Computed values

Calculations on Ag$_2$HfP$_2$ in #164 with PET-MAD-S 1.6 (machine-learned potential) yield a G$_{VRH}$ of 39.94 GPa, an isotropic Young's modulus in the Voigt–Reuss–Hill (VRH) scheme of 106.8 GPa, a C11 of 163.7 GPa, a C12 of 96.58 GPa, a C13 of 82.73 GPa and a C33 of 140.2 GPa.
With r2SCAN+D3(BJ), we obtain for Ba4MgTe5 in R-3m a ΔH$_f$ of -1.85 eV atom⁻¹.
Calculations on Al5P4Sb in R3m with PET-OMAD-S (machine-learned potential) yield a C44 of 33.15 GPa, an isotropic Poisson ratio (VRH) of 0.292, a Vickers hardness (empirical model) of 5.418 GPa, a v$_L$ (polycrystal) of 6.515 km/s, a transverse sound velocity v$_t$ of the polycrystalline aggregate of 3.529 km/s and a Θ$_D$ (elastic) of 418.8 K.
With PBEsol, we obtain for YFe$_2$GeSi in #107 ((001) in-plane biaxial strain of +1.5%) a D(E) averaged from about 0.2 eV below to about 0.2 eV above E$_F$ of 0.906 states/eV per atom, a largest local spin magnetic moment μ$_{spin}$ of 0.000 Bohr magnetons, a strain energy per atom of 3.978 meV per atom and an avg. in-plane stress (+ = tension) of 3.200 GPa.
With PET-MAD-S 1.6 (machine-learned potential), we obtain for Cs$_2$CaMgP$_2$ in #115 (remark: without LO-TO splitting) a highest-frequency Γ mode without LO–TO splitting of 296 1/cm.
With PBEsol, we obtain for YTi$_2$Rh$_3$ in #123 (remark: doubtful: two programs disagree under PBEsol) an intraband plasma energy for polarisation parallel to the c axis of 2.175 eV.
Calculations on Zr$_3$BC$_3$ in #123 with PET-OMAD-S (machine-learned potential) (remark: without LO-TO splitting) yield a highest-frequency Γ mode without LO–TO splitting of 1264 1/cm.
Calculations on CsCdYF6 in P312 with PET-MAD-S 1.6 (machine-learned potential) yield a mean atomic volume of 21.7 Å³/atom.
With LDA, we obtain for CaZnMg$_2$O$_4$ in #25 a mean atomic volume of 10.1 Å³/atom.
With PET-OMat-S (machine-learned potential), we obtain for HfZrAl in #194 a bulk modulus of 100 GPa.
Calculations on AgAlTe$_2$ in #31 ((100) in-plane biaxial strain of +1.6%) with rev-vdW-DF2 yield a mean atomic volume of 32.3 Å³/atom. Experimentally, unstrained AgAlTe2 (I-42d) has a volume of 29.31 Å³/atom (diffraction).
With r2SCAN, we obtain for Nb$_2$Ni$_3$ in #71 (constrained to the Nb$_2$Pt$_3$ lattice) an average nearest-neighbor distance of 2.685 Å and a mean bond length between the Ni site and its 12 nearest neighbours of 2.822 Å.
Calculations on CoCuPd$_8$ in #65 (at a pressure of 3 GPa) with r2SCAN yield a lowest zone-center optical phonon frequency (negative if imaginary) of 88.06 1/cm.
With PET-OMAD-S (machine-learned potential), we obtain for Na$_2$CsNbO$_4$ in #121 (-3% biaxial strain parallel to (001), zero out-of-plane strain) a strain energy per atom of 12.10 meV per atom and an avg. in-plane stress (+ = tension) of -3.962 GPa.
Calculations on Ag$_6$AsPS$_8$ in #6 (uniaxial strain ε = -2.4% along [100]) with r2SCAN yield a strain energy per atom of 0.788 meV per atom and a longitudinal stress in uniaxial tension (+) or compression (−) of -0.467 GPa.
With PBEsol+D3, we obtain for ordered AlTe$_{0.5}$Se$_{0.5}$ in #160 a hole effective mass (harmonic mean over directions) of 0.307 m0, a G$_{VRH}$ of 18.21 GPa, an isotropic Young's modulus in the Voigt–Reuss–Hill (VRH) scheme of 45.97 GPa, a C11 of 81.18 GPa and a C12 of 22.27 GPa.
Calculations on WN in Cm with optB86b-vdW yield a D(E) averaged from about 0.2 eV below to about 0.2 eV above E$_F$ of 0.132 states/eV per atom.
With PBEsol+DMFT, we obtain for Zr2VZn in P4/mmm a largest paramagnetic-state d-shell local moment at long times of 1.601 Bohr magnetons, a largest instantaneous d-shell magnetic moment of 2.378 Bohr magnetons and a quasiparticle mass enhancement factor m*/m$_b$ of 2.436.
Calculations on ordered Sc$_{0.5}$Al$_{0.5}$N in #160 with PBEsol yield a C33 of 343.8 GPa, a C44 of 28.06 GPa, an isotropic Poisson ratio (VRH) of 0.352, a v$_L$ (polycrystal) of 8.448 km/s, a transverse sound velocity v$_t$ of the polycrystalline aggregate of 4.037 km/s and a Θ$_D$ (elastic) of 585.2 K.
With LDA, we obtain for SiSTe in #14 a mean atomic volume of 27.2 Å³/atom.
With vdW-DF3-opt1, we obtain for Zn$_5$Ge in #12 a D(E) averaged from about 0.2 eV below to about 0.2 eV above E$_F$ of 0.283 states/eV per atom.
Calculations on Al5P2As3 in I-4m2 with GFN1-xTB (tight binding) yield a lowest zone-center optical phonon frequency (negative if imaginary) of 54.03 1/cm.
Calculations on Mg$_2$NiO$_3$ in #71 with PBEsol+DMFT yield a largest paramagnetic-state d-shell local moment at long times of 1.882 Bohr magnetons and a largest instantaneous d-shell magnetic moment of 1.911 Bohr magnetons.
With r2SCAN, we obtain for PbZn$_4$Te$_2$Se$_3$ in #8 a transverse sound velocity v$_t$ of the polycrystalline aggregate of 1.620 km/s and a Θ$_D$ (elastic) of 179.8 K.
Calculations on Zr$_5$NbN$_6$ in #187 with PBEsol yield a D(E) averaged from about 0.4 eV below to about 0.4 eV above E$_F$ of 0.297 states/eV per atom, a G$_{VRH}$ of 163.2 GPa, an isotropic Young's modulus in the Voigt–Reuss–Hill (VRH) scheme of 408.8 GPa, a C11 of 514.9 GPa, a C12 of 153.7 GPa and a C13 of 146.3 GPa.
Calculations on CsI$_3$ in #166 with r2SCAN yield a highest Gamma-point phonon wavenumber of the calculated cell of 138.6 1/cm.
With r2SCAN, we obtain for Sn$_3$Si$_5$GeC$_3$ in #8 ((001) in-plane biaxial strain of +3%) a first-shell C bond distance (max.) of 2.306 Å and a (001) out-of-plane strain of -0.941 %.
With GW (G0W0@PBE), we obtain for Rb2SeBr4 in I4/mmm (+2% biaxial strain in the (110) plane) a calculated smallest valence-to-conduction band gap at the same k-point of 3.922 eV.
Calculations on NaLiMgTe$_2$ in #156 with vdW-DF2 (remark: without LO-TO splitting) yield a highest-frequency Γ mode without LO–TO splitting of 303 1/cm.
With PBEsol, we obtain for Zn2Ge2P3As in C2 a transverse sound velocity v$_t$ of the polycrystalline aggregate of 3.263 km/s and a Θ$_D$ (elastic) of 395.1 K.
Calculations on Pb$_5$SnTe$_6$ in #12 with PBEsol yield a ΔH$_f$ of -0.36 eV atom⁻¹.
Calculations on KLuO$_2$ in #194 with PBEsol yield a mean atomic volume of 15.0 Å³/atom.